First-principles data

formula & symmetry & case & functional & remark & result & measured \\
\hline
BaSi6N8 & Imm2 & at 300 K & r²SCAN & - & κ_L 22 W/(m·K); lattice thermal conductivity without isotope scattering 23 W/(m·K); lattice contribution to the thermal conductivity with 100 nm grains 12 W/(m·K); lattice heat diffusivity 11 mm²/s; C_V per unit volume 2.01 MJ/(m³ K); anharmonic phonon line width in % of frequency (heat-capacity-weighted average) 0.49 & - \\
rhodium(III) sulfide & R-3c, rhombohedral & T/K = 300 & r²SCAN & - & κ_L 26 W/(m·K); lattice thermal conductivity without isotope scattering 26 W/(m·K); lattice contribution to the thermal conductivity with 100 nm grains 12 W/(m·K); lattice heat diffusivity 12 mm²/s; C_V per unit volume 2.18 MJ/(m³ K); anharmonic phonon line width in % of frequency (heat-capacity-weighted average) 0.39 & - \\
BaTeSe & Cc, monoclinic & T/K = 300 & r2SCAN+rVV10 & - & lattice thermal conductivity along the a axis 0.68 W/(m·K); κ_L,b 0.71 W/(m·K); lattice thermal conductivity along [001] 0.81 W/(m·K) & - \\
Ba5SeS4 & Immm & at 600 K & r2SCAN+rVV10 & - & κ_L 2.6 W/(m·K); lattice thermal conductivity without isotope scattering 2.6 W/(m·K); lattice contribution to the thermal conductivity with 100 nm grains 1.7 W/(m·K); lattice heat diffusivity 2.1 mm²/s; C_V per unit volume 1.23 MJ/(m³ K); anharmonic phonon line width in % of frequency (heat-capacity-weighted average) 5.8 & - \\
Y2Si2O7 & Pnma & at 300 K & r²SCAN & - & κ_L 5.8 W/(m·K); lattice thermal conductivity without isotope scattering 5.9 W/(m·K); lattice contribution to the thermal conductivity with 100 nm grains 3.8 W/(m·K); lattice heat diffusivity 2.6 mm²/s; C_V per unit volume 2.23 MJ/(m³ K); anharmonic phonon line width in % of frequency (heat-capacity-weighted average) 1.5 & Y2Si2O7 (C2/m): thermal conductivity 6.5 W/(m K) (polycrystal, 295 K, TDTR on single grains) \\
Ca3Mg2Cu2As4 & P-3m1, trigonal & T/K = 600 & r²SCAN & - & κ_L 2.0 W/(m·K); lattice thermal conductivity without isotope scattering 2.0 W/(m·K); lattice contribution to the thermal conductivity with 100 nm grains 1.7 W/(m·K); lattice heat diffusivity 1.0 mm²/s; C_V per unit volume 1.92 MJ/(m³ K); anharmonic phonon line width in % of frequency (heat-capacity-weighted average) 3.0 & - \\
ilmenite NiTiO3 & R-3 & at 300 K & r2SCAN+U & - & lattice thermal conductivity along the a axis 12 W/(m·K); κ_L,b 12 W/(m·K); lattice thermal conductivity along [001] 13 W/(m·K) & - \\
ordered Mg0.5Zn0.5O & P3m1, trigonal & T/K = 600 & r²SCAN & - & lattice thermal conductivity along the a axis 23 W/(m·K); κ_L,b 23 W/(m·K); lattice thermal conductivity along [001] 16 W/(m·K) & - \\
TmWO4Cl & P-1, triclinic & T/K = 600 & r²SCAN & - & κ_L 1.4 W/(m·K); lattice thermal conductivity without isotope scattering 1.4 W/(m·K); lattice contribution to the thermal conductivity with 100 nm grains 1.3 W/(m·K); lattice heat diffusivity 0.64 mm²/s; C_V per unit volume 2.26 MJ/(m³ K); anharmonic phonon line width in % of frequency (heat-capacity-weighted average) 6.2 & - \\
SnTaO3 & C2 & at 600 K & r²SCAN & - & κ_L 1.7 W/(m·K); lattice thermal conductivity without isotope scattering 1.7 W/(m·K); lattice contribution to the thermal conductivity with 100 nm grains 1.5 W/(m·K); lattice heat diffusivity 0.75 mm²/s; C_V per unit volume 2.31 MJ/(m³ K); anharmonic phonon line width in % of frequency (heat-capacity-weighted average) 7.1 & - \\
Li2HgGeSe4 & I-42m, tetragonal & T/K = 300 & r2SCAN+rVV10 & - & κ_L 1.7 W/(m·K); lattice thermal conductivity without isotope scattering 1.8 W/(m·K); lattice contribution to the thermal conductivity with 100 nm grains 1.2 W/(m·K); lattice heat diffusivity 1.1 mm²/s; C_V per unit volume 1.56 MJ/(m³ K); anharmonic phonon line width in % of frequency (heat-capacity-weighted average) 2.9 & - \\
FeOsO4 & I4_1md, tetragonal & T/K = 600 & r2SCAN+U & - & κ_L 7.5 W/(m·K); lattice thermal conductivity without isotope scattering 7.5 W/(m·K); lattice contribution to the thermal conductivity with 100 nm grains 5.2 W/(m·K); lattice heat diffusivity 2.1 mm²/s; C_V per unit volume 3.58 MJ/(m³ K); anharmonic phonon line width in % of frequency (heat-capacity-weighted average) 3.2 & - \\
ZnMnInS4 & Imma, orthorhombic & T/K = 600 & r²SCAN & metallic, and in good metals electrons carry most of the heat; the lattice part leaves out scattering by electrons, so may be too high & lattice thermal conductivity along the a axis 2.5 W/(m·K); κ_L,b 2.4 W/(m·K); lattice thermal conductivity along [001] 2.3 W/(m·K) & - \\
rock-salt InN & Fm-3m & at 300 K & r²SCAN & - & κ_L 15 W/(m·K); lattice thermal conductivity without isotope scattering 15 W/(m·K); lattice contribution to the thermal conductivity with 100 nm grains 8.0 W/(m·K); lattice heat diffusivity 5.3 mm²/s; C_V per unit volume 2.76 MJ/(m³ K); anharmonic phonon line width in % of frequency (heat-capacity-weighted average) 4.6 & InN (P63mc): thermal conductivity 120 W/(m K) (295 K) \\
ordered CrTeBr0.5Cl0.5 & Pmm2, orthorhombic & T/K = 600 & r2SCAN+rVV10 & metallic, and in good metals electrons carry most of the heat; the lattice part leaves out scattering by electrons, so may be too high & lattice thermal conductivity along the a axis 6.1 W/(m·K); κ_L,b 3.0 W/(m·K); lattice thermal conductivity along [001] 0.56 W/(m·K) & - \\
YCoC & P42/mmc & at 300 K & r²SCAN & metallic, and in good metals electrons carry most of the heat; the lattice part leaves out scattering by electrons, so may be too high & lattice thermal conductivity along the a axis 47 W/(m·K); κ_L,b 47 W/(m·K); lattice thermal conductivity along [001] 16 W/(m·K) & - \\
KLiPO3F·H2O & P2_1/c, monoclinic & T/K = 300 & r²SCAN & - & lattice thermal conductivity along the a axis 1.1 W/(m·K); κ_L,b 1.2 W/(m·K); lattice thermal conductivity along [001] 1.1 W/(m·K) & - \\
Nd2MgSnO6 & P2_1/c, monoclinic & T/K = 300 & r²SCAN & - & lattice thermal conductivity along the a axis 5.3 W/(m·K); κ_L,b 4.6 W/(m·K); lattice thermal conductivity along [001] 5.2 W/(m·K) & - \\
Gd3NbO7 & P-1, triclinic & T/K = 300 & r²SCAN & - & κ_L 2.4 W/(m·K); lattice thermal conductivity without isotope scattering 2.4 W/(m·K); lattice contribution to the thermal conductivity with 100 nm grains 1.9 W/(m·K); lattice heat diffusivity 1.0 mm²/s; C_V per unit volume 2.43 MJ/(m³ K); anharmonic phonon line width in % of frequency (heat-capacity-weighted average) 4.5 & - \\
strontium disulfide & I4/mcm, tetragonal & T/K = 600 & r²SCAN & - & κ_L 2.3 W/(m·K); lattice thermal conductivity without isotope scattering 2.3 W/(m·K); lattice contribution to the thermal conductivity with 100 nm grains 1.8 W/(m·K); lattice heat diffusivity 1.3 mm²/s; C_V per unit volume 1.68 MJ/(m³ K); anharmonic phonon line width in % of frequency (heat-capacity-weighted average) 4.8 & - \\
TmNiSb & F-43m, cubic & T/K = 300 & r²SCAN & - & κ_L 11 W/(m·K); lattice thermal conductivity without isotope scattering 11 W/(m·K); lattice contribution to the thermal conductivity with 100 nm grains 7.0 W/(m·K); lattice heat diffusivity 5.5 mm²/s; C_V per unit volume 1.96 MJ/(m³ K); anharmonic phonon line width in % of frequency (heat-capacity-weighted average) 0.88 & thermal conductivity 4.4 W/(m K) (295 K, measured total) \\
SrNi2TeO6 & R3 & at 300 K & r2SCAN+U & - & κ_L 4.7 W/(m·K); lattice thermal conductivity without isotope scattering 4.7 W/(m·K); lattice contribution to the thermal conductivity with 100 nm grains 2.8 W/(m·K); lattice heat diffusivity 1.8 mm²/s; C_V per unit volume 2.68 MJ/(m³ K); anharmonic phonon line width in % of frequency (heat-capacity-weighted average) 2.3 & - \\
AuSbO3 & C2/m, monoclinic & T/K = 600 & r²SCAN & - & κ_L 6.8 W/(m·K); lattice thermal conductivity without isotope scattering 6.8 W/(m·K); lattice contribution to the thermal conductivity with 100 nm grains 4.6 W/(m·K); lattice heat diffusivity 2.8 mm²/s; C_V per unit volume 2.47 MJ/(m³ K); anharmonic phonon line width in % of frequency (heat-capacity-weighted average) 2.5 & - \\
ordered Hf0.5Zr0.5O2 & I4_1md, tetragonal & T/K = 300 & r²SCAN & - & lattice thermal conductivity along the a axis 13 W/(m·K); κ_L,b 13 W/(m·K); lattice thermal conductivity along [001] 19 W/(m·K) & - \\